DFT results

1. CuZn<sub>3</sub>O<sub>4</sub> [#6]: MACE-MPA-0 (machine-learned potential) (remark: without LO-TO splitting) highest zone-center phonon frequency 496 cm-1
2. LaYO3 [P3m1], -2.4% biaxial strain in the (11-20) plane: B3LYP calculated band gap 5.88 eV
3. Hf1 Nb1 O6 Sr2 [No. 123]: SevenNet-l3i5 (machine-learned potential) lowest optical phonon at the zone centre (negative if imaginary) 31.96 cm⁻¹
4. B2 YAu: rSCAN volume 23.1 Å³/atom; vs measured: volume 22.54 Å³/atom (diffraction)
5. CaMg4Y [P-6m2], -1.6% biaxial strain in the (0001) plane: DFT-PBEsol volume 25.7 Å³/atom
6. MnTe [#194], 2 GPa: DFT-PBE (remark: doubtful) density of states within about 0.2 eV of the Fermi level 0.367 states/eV per atom
7. BaMg2P2 [P-3m1]: DFT-PBEsol volume 24.5 Å³/atom
8. 2H-SiC [#186], wurtzite-type initial configuration: PET-MAD-S 1.6 (machine-learned potential) (remark: doubtful: it includes the strain energy of another functional's geometry) energy relative to the P-6m2 structure -509.1 meV/atom
9. RuAgO3 [Fd-3m], +1.5% uniaxial strain along [111]: PET-OMAD-S (machine-learned potential) volume 12.5 Å³/atom
10. HfZrCoP [#11], uniaxial ε_[100] = -2.25%, ε<sub>⊥</sub> = 0: DFT-PBE density of states within about 0.2 eV of the Fermi level 0.822 states/eV per atom, energy relative to the unstrained cell 7.978 meV/atom, uniaxial stress, positive in tension -6.817 GPa
11. Zn<sub>3</sub>S<sub>2</sub>Te [#156]: DFT (LDA) (remark: doubtful: the gap is so narrow that the bands may be inverted) mean electron effective mass 0.11 m_e
12. ordered Sc<sub>0.5</sub>Ga<sub>0.5</sub>N [#166], -0.5% isotropic strain within the (10-10) plane: DFT (r2SCAN) calculated smallest direct gap 3.320 eV
13. In3GaSe4 [P3m1], +1% uniaxial strain along [1-100]: MACE-MPA-0+D3(BJ) (machine-learned potential) energy relative to the unstrained cell 0.539 meV/atom, uniaxial stress, positive in tension 0.595 GPa
14. α-FeF<sub>3</sub>, -1.5% isotropic strain within the (0001) plane: PET-OMat-S (machine-learned potential) highest zone-centre vibration of the computed cell 617.5 cm⁻¹, energy relative to the unstrained cell 0.744 meV/atom, mean in-plane stress, positive in tension -0.554 GPa
15. TiMoCo<sub>2</sub> [#65]: SCAN density of states within about 0.2 eV of the Fermi level 0.954 states/eV per atom, mean Fermi velocity 3.629 10⁵ m/s
16. SrC2-II [C2/c], -2% uniaxial strain along [001]: DFT-PBE longest distance from Sr to its first shell of neighbours 3.032 Å, mean transverse strain 0.799 %
17. CuS [#216]: PET-MAD-S 1.6 (machine-learned potential) bulk modulus 94 GPa
18. TiNbRu<sub>4</sub>Al<sub>2</sub> [#166], +0.5% isotropic strain within the (0001) plane: r²SCAN+rVV10 density of states within about 0.2 eV of the Fermi level 0.543 states/eV per atom
19. AlB<sub>3</sub>N<sub>4</sub> [#44], 1.5 GPa: GFN1-xTB (tight binding) (remark: doubtful: it relaxed to a cell whose proportions differ from the given one's by over 8%) volume 10.5 Å³/atom
20. LuNiSi<sub>3</sub> [#65]: DFT-PBE formation energy -0.66 eV/atom
21. ordered In<sub>0.5</sub>Ga<sub>0.5</sub>Sb<sub>0.25</sub>As<sub>0.75</sub> [#160]: PET-OMat-S (machine-learned potential) formation energy -0.18 eV/atom
22. BiSbTe3, sheet, +3% biaxial strain in its plane: PBE+D3(BJ) electron affinity 4.75 eV
23. Ba<sub>2</sub>Zr<sub>2</sub>N<sub>3</sub>F<sub>3</sub> [#99], -1.5% isotropic strain within the (001) plane: PET-OMAD-S (machine-learned potential) volume 16.3 Å³/atom
24. Li2Sr6SbAsO12 [R-3], +1.6% biaxial strain in the (11-20) plane: DFT (r2SCAN) mean electron effective mass 0.44 m_e
25. ordered CdSe<sub>0.5</sub>Te<sub>0.5</sub> [#156]: SevenNet-0 (machine-learned potential) elastic constant C44 9.33 GPa, Poisson's ratio (Hill average) 0.383, longitudinal speed of sound in a polycrystal 2.997 km/s, transverse speed of sound in a polycrystal 1.306 km/s, elastic Debye temperature 136.7 K
26. Hg2ZnTe3 [C2]: DFT-PBE (remark: doubtful) hole mass (harmonic mean over directions) 0.510 m_e
27. rutile TiO<sub>2</sub>, 2.5 GPa: HSEsol calculated smallest direct gap 3.229 eV; vs measured: TiO2 (rutile, P42/mnm) at ambient pressure: smallest direct gap 3.2 eV
28. SnMoS<sub>2</sub>Se<sub>2</sub> [#187]: PBE+D3(BJ) density 5.837 g/cm³, mean distance to the nearest neighbour 2.568 Å, lattice constant a 3.438 Å, lattice constant c 12.14 Å, mean distance from the Sn site to its 6 nearest neighbours 2.572 Å
29. cubic HgF<sub>2</sub>, 2.5 GPa: DFT-PBEsol volume 13.8 Å³/atom; vs measured: HgF2 (Fm-3m) at ambient pressure: volume 14.17 Å³/atom (diffraction)
30. ordered Mg<sub>0.5</sub>Zn<sub>0.5</sub>O [#166]: DFT (r2SCAN) volume 9.5 Å³/atom
31. TaVSn2S6TeSe [P3m1], +2.4% biaxial strain in the (0001) plane, other dimensions held: rVV10 calculated band gap 0.00 eV
32. SrPbZr<sub>2</sub>O<sub>6</sub> [#25]: DFT (LDA) (remark: doubtful) mean electron effective mass 1.31 m_e